Calculated properties

* cubic Ir-Ga compound Ir7Ga (Fm-3m), neutral Ga vacancy (VGa), 32-atom cell, Ga-rich: HSE06 (remark: doubtful: it includes the strain energy of another functional's geometry) formation enthalpy 3.0 eV
* Mo2RhPt (Pmm2): r2SCAN lattice parameter a 2.733 Å, b lattice parameter 4.434 Å, lattice parameter c 4.881 Å
* Ti12NiAl3 (P4/mmm): BEEF-vdW density of states within about 0.4 eV of the Fermi energy 1.289 states/eV per atom
* monoclinic SbFeO2F2 (C2/c): r2SCAN lattice parameter a 11.89 Å, b lattice parameter 4.984 Å, lattice parameter c 5.509 Å; vs experiment: a = 11.913, b = 4.96, c = 5.5 Å (single crystal, 293 K, single-crystal X-ray diffraction, on the paper's own axes)